Computed values

cubic Cs2NaAlCl6 (space group Fm-3m), silver on the sodium site, 1 in 4; PBE+D3; calculated maximum gap around the Fermi energy: 3.227 eV; calculated energy gap between occupied and unoccupied states: 3.227 eV
Sn2Se3S, freestanding sheet; PET-MAD-S 1.6+D3(BJ) (machine-learned potential) (remark: doubtful: the cell and its end members may not have kept one structure); enthalpy of mixing from the two-dimensional end members SnS2 and SnSe2 of the same structure type: 4.795 meV/atom
B2 PdCu(110) surface (space group Pm-3m), 10.5 Å film; MEAM (force field); surface energy γ: 1.49 J/m²
trigonal SrCd2P2 (space group P-3m1); HSE06@PBE; calculated band-gap energy: 1.38 eV; vs experiment: band gap = 1.29 eV (a direct gap, at 298 K, by photoluminescence, on a powder)
monoclinic Bi4Se3 (space group C2/m); PBE+D3(BJ); lattice constant a: 7.354 Å; lattice constant b: 4.292 Å; c lattice constant: 13.47 Å; density ρ: 8.538 g/cm^3; average nearest-neighbor distance: 2.959 Å; mean interatomic distance between selenium and its 3 nearest neighbouring atoms: 2.956 Å
scheelite-type silver(I) perrhenate(001) surface, 5.7 Å film; HSE06@PBE; calculated band-gap energy: 3.73 eV
rhombohedral TaNbMo2O11 (space group R3m), freestanding sheet, 1 layer; DFT-LDA (remark: doubtful); electron affinity χ: 6.38 eV
titanium(IV) oxide-II(001) surface, 9.8 Å film; GGA-PBEsol; calculated minimum direct band gap: 2.598 eV; vs experiment: bulk TiO2 (anatase, I41/amd): smallest direct gap = 3.5 eV
hexagonal NaLi2Sb (space group P63mc); GGA-PBEsol; hole effective mass (harmonic mean over directions): 0.383 m_0; G_H: 17.81 GPa; Young's modulus E in the Hill approximation: 43.57 GPa; highest zone-center phonon frequency of the computed cell: 356.2 1/cm; alloy formation enthalpy from the P63/mmc parent compounds Na3Sb and Li3Sb: 25.09 meV/atom; Poisson's ratio (Hill): 0.223
SrAlGe (space group P-6m2), (11-20) surface, 6.4 Å film; r2SCAN meta-GGA; surface energy γ: 0.89 J/m²
fluorite-type cobalt disilicide (space group Fm-3m); SevenNet-0 (machine-learned potential); cell volume per atom: 12.9 A^3/atom; vs experiment: volume = 12.87 Å³/atom (diffraction)
PtNiGeSi (space group Pmm2), (110) surface, 9.5 Å film; GGA-PBEsol; surface energy γ: 0.77 J/m²
ZrVSi2 (space group Pmn21), (100) surface, 3.7 Å film; DFT-LDA; DOS within ~0.2 eV of E_F: 0.876 states/eV per atom
BeGePAs (space group R3m), (11-20) surface, 9.5 Å film; r2SCAN meta-GGA (remark: doubtful: it includes the strain energy of another functional's geometry); surface energy γ: 0.87 J/m²
monoclinic Bi3SbTe6 (space group Cm); PBE+D4; cell volume per atom: 33.5 A^3/atom
orthorhombic In3PAsSb(010) surface (space group Imm2), 10.9 Å film; GGA-PBE; electron affinity χ: 4.10 eV
tetragonal SnCuO2 (space group P4mm), freestanding sheet, 3 layers; r2SCAN meta-GGA; workfunction: 5.25 eV
In2GaAlN4 (space group P3m1); PBE0@PBE; calculated minimum direct band gap: 2.219 eV
L10 NiZn(110) surface (space group P4/mmm), 5.8 Å film; WC; DOS within ~0.2 eV of E_F: 0.458 states/eV per atom
orthorhombic SnGeS2 (space group Pmc21), freestanding sheet, 4 layers; HSE06@PBE; calculated band-gap energy: 1.00 eV
cubic titanium monosilicide (TiSi) (space group Fm-3m), (110) facet, 9.0 Å film; GGA-PBE; average nearest-neighbor distance: 2.514 Å; film thickness t from the outermost nuclear positions: 7.687 Å; shortest nearest-neighbor distance: 2.451 Å
monoclinic Ba2ZnO3(001) surface (space group C2/c), 18.7 Å film; GGA-PBEsol; electron affinity χ: 1.70 eV
rhombohedral CdZnSeTe(11-20) surface (space group R3m), 12.7 Å film; r2SCAN meta-GGA; calculated minimum direct band gap: 1.456 eV
orthorhombic W3Ge2Si4 (space group Fmm2); PET-OMat-S (machine-learned potential); lowest zone-center optical phonon frequency (negative if imaginary): 115.2 1/cm